First-principles data

At the PET-OMat-S+D3(BJ) (machine-learned potential) level, rhombohedral TiBaO3 ((0001)-plane biaxial strain: -2.4%) shows an average volume per atom of 12.6 Å^3/atom. When unstrained TiBaO3 (R3m) is measured, the volume is 12.85 Å³/atom (diffraction).
At the LDA level, SnGeSi4 (#156) (under uniaxial strain of +1.5% in the [1-100] direction) shows an average volume per atom of 22.1 Å^3/atom.
At the HSE06@PBE level, Mo3WS4Te4 (#6) shows a calculated lowest direct bandgap of 1.532 eV.
According to r²SCAN, TaMo (Pm-3m) (remark: without LO-TO splitting) has a highest phonon wavenumber at q = 0 (without LO–TO splitting) of 227 1/cm.
At the MACE-MPA-0 (machine-learned potential) level, Co3NiCu4 (C2) shows a formation energy from the elements of 0.12 eV atom⁻¹.
At the optB88-vdW level, Ti7C2N5 (#12) (C2/m ordered phase, 48% dissimilar pairs) (remark: doubtful: it includes the strain energy of another functional's geometry) shows a formation energy from the elements of -1.73 eV atom⁻¹.
According to LDA, HgCd2Se3 (#156) has a bulk modulus B0 of 65 GPa.
At the r²SCAN+D3(BJ)-ATM level, 1T-HfS2 (P-3m1) shows a softest optical mode frequency at q = 0 (negative if unstable) of 156.9 1/cm, a one-third of the trace of the high-frequency dielectric tensor of 7.390 and a long-wavelength index of refraction (isotropic average) of 2.719. As measured, HfS2 (P-3m1) has an electronic permittivity of 6.2 (in the basal plane) and a refractive index of 2.49.
At the PET-MAD-S 1.6+D3(BJ) (machine-learned potential) level, ZrHf2S3Se3 (#156) (remark: without LO-TO splitting) shows a highest phonon wavenumber at q = 0 (without LO–TO splitting) of 314 1/cm.
At the GGA-PBEsol level, Hg3SeTe2 (P3m1) (-2.4% uniaxial strain along [0001]) shows an average transverse strain of 0.723 %.
At the GGA-PBE level, Mo3Ag (#123) shows an electronic DOS in a window of about ±0.2 eV centered on the Fermi energy of 0.930 states/eV per atom.
At the HSE level, AlGa2Sb3 (#44) shows a calculated band-gap energy of 1.30 eV.
According to GGA-PBE, Pb4PtRh (#97) (remark: without LO-TO splitting) has a highest phonon wavenumber at q = 0 (without LO–TO splitting) of 135 1/cm.
According to PET-MAD-S 1.6 (machine-learned potential), Al3Ga3N4As2 (#25) (under uniaxial strain of +1% in the [010] direction) has an energy difference ΔE with respect to the unstrained lattice of 0.649 meV atom⁻¹ and an applied uniaxial stress (σ > 0 for tension) of 1.498 GPa.
According to GGA-PBE, H2ZrTeO6 (#148) (16 GPa) has an average volume per atom of 8.8 Å^3/atom.
At the PBE+D3(BJ) level, beta-NaS (P63/mmc) (+2% biaxial strain in the (0001) plane) shows an average volume per atom of 21.7 Å^3/atom. As measured, unstrained NaS (R-3m) has a volume of 26.23 Å³/atom (diffraction).
According to AM05, Sc2YN3 (#139) ((110)-plane biaxial strain: -0.75%) has an electronic DOS in a window of about ±0.2 eV centered on the Fermi energy of 0.028 states/eV per atom, an energy difference ΔE with respect to the unstrained lattice of 1.937 meV atom⁻¹ and a half-trace of the in-plane stress tensor (compression negative) of -3.412 GPa.
According to MACE-MPA-0 (machine-learned potential), Nb2BO (#166) has a bulk modulus B0 of 237 GPa.
According to GGA-PBE, AuSe (#186) has an electronic DOS in a window of about ±0.2 eV centered on the Fermi energy of 0.717 states/eV per atom.
At the PW91 level, cubic TiEuO3 ((110)-plane biaxial strain: +2.4%) (remark: doubtful) shows an electronic DOS in a window of about ±0.2 eV centered on the Fermi energy of 0.675 states/eV per atom and a DOS spin polarization near EF of 71.72 %.
At the GGA-PBEsol level, GaAlO3 (#161) ((11-20)-plane biaxial strain: -2%) shows an ε(0) of 12.0.
At the GGA-PBEsol level, MgSrOS (#160) (8 GPa) shows a calculated lowest direct bandgap of 2.299 eV.
At the GGA-PBEsol level, Zn2PbSe3 (#71) shows an average volume per atom of 21.7 Å^3/atom.
According to r²SCAN+rVV10, GeZn2O3 (#8) has an effective mass of electrons of 0.49 m_0.